formula	symmetry	system	experiment	method	remark	result
TaNbV2C3	R3m	-	-	MACE-MPA-0 (machine-learned potential)	-	G_VRH 78.36 GPa; Young's modulus (Voigt–Reuss–Hill average) 213.9 GPa; C11 461.5 GPa; C12 165.8 GPa; C13 180.5 GPa; C33 397.6 GPa
cubic PbO	Fm-3m	-	-	DFT (r2SCAN)	-	longitudinal wave velocity of the polycrystalline aggregate 3.839 km/s; S-wave velocity of the polycrystalline material 1.973 km/s; Debye temperature from elastic wave velocities 252.1 K
GeS2	I-42d	-	-	MS0	-	electron band mass 0.95 m_e
Na2HPSe4	P1	on the lattice of Cu2HPSe4	-	LC-ωPBE	-	calculated Eg 7.32 eV
monoclinic C14H8S2	P2_1/c	-	optical gap = 3.25 eV (powder, absorption edge in diffuse reflectance)	B3PW91	-	calculated Eg 3.92 eV
cubic Mn3Pt	Pm-3m	-	Mn3Pt (cubic L1_2, Pm-3m): band gap = 0 eV (metallic, no gap)	PBEsol+SOC	not the ground state	calculated Eg 0.00 eV
tetragonal Al8P2As4BiSb	I-42m	-	-	GFN1-xTB (tight binding)	-	lowest q = 0 optical phonon frequency ν_opt (minus sign if imaginary) -28.38 cm^-1
orthorhombic ordered Ga0.75Al0.25P0.25As0.75	Pmm2	under uniaxial strain of -3% in the [100] direction	-	SCAN	-	volume per atom 21.8 Å³ per atom
orthorhombic ordered Sn0.5Ge0.5S0.5Se0.5	Pmmn	-	-	PET-OMat-S (machine-learned potential)	without LO-TO splitting	highest-frequency Γ mode without LO–TO splitting 223 cm^-1
Mn2Pd3Ni	C2/m	-2.4% uniaxial strain along [010], other dimensions held	-	optPBE-vdW	-	near-Fermi-level density of states (DOS, window half-width ≈ 0.2 eV) 0.674 states/eV per atom; spin polarization ratio near the Fermi energy -27.22 %; maximum local spin moment 3.783 μB
W4Mo3	R-3m	-	-	DFT-PBEsol	-	volume per atom 15.5 Å³ per atom
cubic Ni	Fm-3m	-	saturation moment per atom = 0.6 μB (bulk)	DFT-PBEsol	-	magnetic moment per atom 0.62 μ_B/atom
orthorhombic GaAlSe3	Cmc2_1	-	-	GLLB-SC	-	electron band mass 0.21 m_e
cyclododecasulfur (S)	-	+2.4% (010) biaxial strain	unstrained S (orthorhombic, Fddd): band gap = 2.6 eV	HSE12	-	calculated Eg 3.59 eV
SrAsH	R3m	+0.75% biaxial strain in the (0001) plane	-	B1WC	-	calculated Eg 1.44 eV
Au2WSe	R-3m	-	-	HISS	-	near-Fermi-level density of states (DOS, window half-width ≈ 0.2 eV) 0.508 states/eV per atom; mean carrier speed at the Fermi energy 3.086 10⁵ m/s